DFT results

When ordered Rb0.25Li0.75Br [I-42m] is calculated with r2SCAN meta-GGA, the V/N is 28.3 Å³ per atom.
When LaScSe3 [Pnma] is calculated with r2SCAN meta-GGA, the V/N is 25.9 Å³ per atom.
When TeOF2 [P21] is calculated with DD-r²SCANH with spin-orbit coupling, the difference between the lowest direct and fundamental band gaps (E_dir − E_g) in DD-r2SCANH is 0.02 eV.
We ran r²SCAN+rVV10 on KTlO2 [R-3m] and found that its E_form is -1.25 eV/atom.
We ran r2SCAN meta-GGA on NiZrS2 [P3m1] and found that its modulus of rigidity (G) is 59 GPa and its modulus of elasticity is 153 GPa.
When NaInS2 [R-3m] is calculated with r2SCAN meta-GGA, the V/N is 21.0 Å³ per atom. Experimentally, it has a volume of 20.76 Å³/atom (diffraction).
When ScInTe2 [R-3m] is calculated with r²SCAN+rVV10, the theoretical E_g is 0.00 eV.
We ran DFT (PBE) on Co2U5Ge2N8 [I4/mmm] and found that its E_form is -1.08 eV/atom.
We ran r²SCAN+U on Au2V2F15 [P-1] and found that its density is 4.67 g/cm³ and its signed distance to the hull of all other phases (positive above) is 44 meV/atom.
When BiI3 [R-3c] is calculated with DFT (PBE), the density is 5.47 g/cm³, the signed distance to the hull of all other phases (positive above) is 78 meV/atom and the cohesive energy is 2.02 eV/atom. In experiments on BiI3 (R-3), the cohesive energy is 1.62 eV per atom (heats of formation). In experiments on BiI3 (hexagonal, R-3), the density is 5.778 g/cm³ (288 K).
We ran r2SCAN meta-GGA on HfCo6BP3 [P-6m2] and found that its maximum magnetic moment on an individual atom is 0.66 Bohr magnetons, its saturation magnetization is 0.27 T, its magnitude of the spin polarisation P at the Fermi energy is 16 % and its E(lowest non-FM order) − E(FM) is 5 meV per magnetic atom.
When NaBi4CoO8 [P-1] (no spin) is calculated with r²SCAN+U, the V/N is 14.9 Å³ per atom.
When α-CrPO4 is calculated with r²SCAN+U, the E_form is -2.47 eV/atom.
When ErNiSn [P-62m] is calculated with DFT (PBE), the density is 9.66 g/cm³ and the electronic density of states at the Fermi level N(E_F) is 0.40 per eV per atom.
We ran r2SCAN meta-GGA on Nb2MoBe2 [P4/mbm] and found that its E_form is -0.21 eV/atom.
When ThOsBr [P-3m1] is calculated with r²SCAN+rVV10 (remark: the magnetic order is undecided), the maximum magnetic moment on an individual atom is 0.15 Bohr magnetons, the saturation magnetization is 0.02 T, the magnitude of the spin polarisation P at the Fermi energy is 32 % and the E(lowest non-FM order) − E(FM) is 3 meV per magnetic atom.
When the H_i defect in Hf9Re4Si [P63/mmc] is calculated with r2SCAN meta-GGA, the binding energy of a single interstitial H atom is 0.48 eV, the ΔV_rel(H_i) is 2.3 Å^3 and the change in total magnetization of the cell upon insertion of one H atom is 0.00 Bohr magnetons.
We ran r²SCAN+U on Mn9O10 [P2] and found that its maximum magnetic moment on an individual atom is 4.01 Bohr magnetons, its saturation magnetization is 0.14 T and its E(lowest non-FM order) − E(FM) is -91.6 meV per magnetic atom.
We ran HSE06 hybrid DFT on Sr3Tm2O6 [R-3c] and found that its E_form is -3.15 eV/atom.
We ran r2SCAN meta-GGA on BaAl2S4 [Ama2] and found that its density is 2.96 g/cm³, its signed distance to the hull of all other phases (positive above) is 13 meV/atom and its cohesive energy is 4.73 eV/atom.
When BaPtSi [P-6m2] is calculated with DFT (PBE), the density is 7.72 g/cm³, the cohesive energy is 4.80 eV/atom and the electronic density of states at the Fermi level N(E_F) is 0.90 per eV per atom.
When NaMg3InTe5 [P3m1] is calculated with r²SCAN+rVV10, the density is 4.42 g/cm³, the signed distance to the hull of all other phases (positive above) is 26 meV/atom and the cohesive energy is 3.06 eV/atom.
When WAsOF7 [P1] is calculated with r²SCAN+D4, the density is 4.55 g/cm³ and the signed distance to the hull of all other phases (positive above) is 18 meV/atom.
We ran r2SCAN meta-GGA on Sc2CBi [P63/mmc] and found that its V/N is 18.8 Å³ per atom.
We ran r2SCAN meta-GGA on Nb4WSi3 [I4/mcm] and found that its net spin moment is 0.00 μB/atom.
We ran DFT (PBE) on K2Mn3S4 [Ibam] and found that its E_form is -0.94 eV/atom.
We ran HSE06 hybrid DFT on RuP4H4 [C2221] and found that its theoretical direct gap E_g^dir is 2.89 eV.
When BaCuVSe4 [I-4] is calculated with DD-r²SCANH with spin-orbit coupling, the difference between the lowest direct and fundamental band gaps (E_dir − E_g) in DD-r2SCANH is 0.19 eV.
We ran r2SCAN meta-GGA on Bi2WO6 [Fmm2] and found that its E_form is -1.83 eV/atom. Experimentally, Bi2WO6 (Pca21) has a formation enthalpy of -1.659 eV/atom (oxide-melt solution calorimetry).
When SrBe2(PO4)2 [P21/c] is calculated with r2SCAN meta-GGA, the electronic part of the relative permittivity at the r²SCAN level is 2.56.
When TlNi2S2 [I4/mmm] is calculated with r²SCAN+rVV10, the E_form is -0.39 eV/atom.
When Mg3Ti4Nb2N9 [I41/a] is calculated with r2SCAN meta-GGA, the E_form is -1.55 eV/atom.